Computed values

KB₃H₈ (potassium octahydridotriborate) in #63 / DFT (PBEsol) / theoretical largest eigenvalue gap in the neighborhood of the Fermi level: 5.412 eV / theoretical HOMO-LUMO gap: 5.412 eV
L12 PtCu₃, vanadium substitutional on platinum, 1-in-8 replacement / r2SCAN meta-GGA / density of states within about 0.4 eV of the Fermi energy: 0.452 states/eV per atom / spin polarization near the Fermi level: 10.78 % / maximum site-projected spin moment: 2.199 μB
α-thorium(IV) chloride, (110) surface, film 9.1 angstroms in thickness / HSE06 hybrid DFT / surface energy: 0.14 J/m2
Pt₃PdCoNiSi₆ in #6 / r2SCAN meta-GGA (remark: doubtful) / alloy formation enthalpy from the Pmm2 parent compounds Pt₃PdNi₂Si₆ and Pt₃PdCo₂Si₆: -19.87 meV atom⁻¹
Ag2HgSiS3Te in Cm, (010) surface, 4.0 Å film / DFT (PBEsol) / theoretical band gap: 1.37 eV
ZrTi₇N₈ in #65 / HISS / density of states within about 0.4 eV of the Fermi energy: 0.323 states/eV per atom
Ag2Cu2TeO6 in C2/m, (010) surface, 4.4 Å film / HSEsol (remark: not the ground state) / theoretical band gap: 1.40 eV
MoTlOI₄ in #1, neutral iodine on the thallium site, cell size N_atoms = 28 / HSE06 hybrid DFT (remark: not the ground state; doubtful) / theoretical largest eigenvalue gap in the neighborhood of the Fermi level: 0.327 eV / theoretical HOMO-LUMO gap: 0.327 eV / total magnetization of the cell: 2 μB / maximum site-projected spin moment: 0.859 μB
MgTi₂CrIr₂Al₂ in #115, gold substitutional on iridium (14-fold site), 1-in-8 replacement / DFT-LDA / density of states within about 0.4 eV of the Fermi energy: 0.534 states/eV per atom / spin polarization near the Fermi level: -0.45 % / maximum site-projected spin moment: 0.896 μB
Ca₂CrPO₇ in #8, neutral interstitial fluorine atom, 33-atom supercell, elemental reference states / WC (remark: doubtful: it includes the strain energy of another functional's geometry) / defect formation energy: -2.60 eV
Ti₂MoAl₅ in #123, neutral molybdenum on the titanium site (site 2 of 2), 32-atom supercell, elemental reference states / HSE06 hybrid DFT (remark: doubtful: it includes the strain energy of another functional's geometry) / defect formation energy: 0.44 eV
monoclinic cobalt monogermanide / BEEF-vdW / theoretical band gap: 0.00 eV [measured: CoGe (P213): band gap = 0 eV (metallic, no gap)]
FePdSb4 in P21/c / DFT (PBEsol) / elastic-constant Debye temperature TD: 245.3 K
Mg₃Pd₄In₂ in #164, neutral magnesium on the indium site, cell size N_atoms = 36 / DFT (PBEsol) / density of states within about 0.4 eV of the Fermi energy: 0.372 states/eV per atom
In₃Ga₂AsSb₄ in #8, (010) surface, film 4.4 angstroms in thickness / PBEsol+D3(BJ) (remark: doubtful: it includes the strain energy of another functional's geometry) / surface energy: 0.65 J/m2
AuIn₂Sn₂Sb in #166 / DFT (PBEsol) (remark: doubtful) / density of states within about 0.4 eV of the Fermi energy: 0.504 states/eV per atom
Ca₂Ir₂GaAl in #15, (001) surface, film 8.3 angstroms in thickness / HSE06 hybrid DFT / density of states within about 0.2 eV of the Fermi energy: 0.446 states/eV per atom
W₂OF₈ in #12, neutral missing fluorine atom (site 3 of 3), cell size N_atoms = 33 / HSE06 hybrid DFT / theoretical largest eigenvalue gap in the neighborhood of the Fermi level: 5.078 eV / theoretical HOMO-LUMO gap: 0.000 eV
KLiO in Cmce / DFT (PBEsol) / ΔEf: -1.45 eV/atom
A15 wolfram, substitutional arsenic (14-fold site), 1-in-32 replacement / r2SCAN meta-GGA / density of states within about 0.4 eV of the Fermi energy: 0.429 states/eV per atom
HfFeNiSi₂ in #119 / PET-OMat-S (machine-learned potential) (remark: without LO-TO splitting) / highest phonon wavenumber at q = 0 (without LO–TO splitting): 510 cm⁻¹
Zr₃TiWSi₃ in #188, neutral titanium on the tungsten site, cell size N_atoms = 32 / DFT (PBEsol) / density of states within about 0.4 eV of the Fermi energy: 0.590 states/eV per atom
Ni₅Sn in #155, zinc substitutional on nickel (next to 9 Ni and 3 Sn), 1-in-20 replacement / PET-OMat-S (machine-learned potential) / substitution energy E_sub: -0.15 eV
Pb₄SeS₂ in #12 / DFT (PBEsol) / mean atomic volume: 27.1 Å³ per atom